B1 InN, +0.8% equibiaxial strain in (001) by DFT (PBEsol) (remark: without LO-TO splitting) → maximum zone-center phonon frequency (no LO-TO splitting) 304 1/cm [experimental value: InN (F-43m): highest zone-centre phonon = 457 cm⁻¹ (film, Raman scattering)]
In2ScYN4 (space group #166), -4.5% [11-20] uniaxial strain, lateral dimensions fixed by DFT (PBEsol) → strain energy E_s 30.92 meV atom⁻¹, uniaxial normal stress (compression negative) -18.33 GPa
VFeSr2O6 (space group #123) by PW91 → N(E) within ~0.2 eV of E_F 0.270 states/eV per atom, near-E_F spin polarization -32.99 %, maximum atom-resolved spin moment 2.646 μB
ordered Cs0.5Li1.5S (space group #164) by DFT (PBE) → m_e* 0.44 m0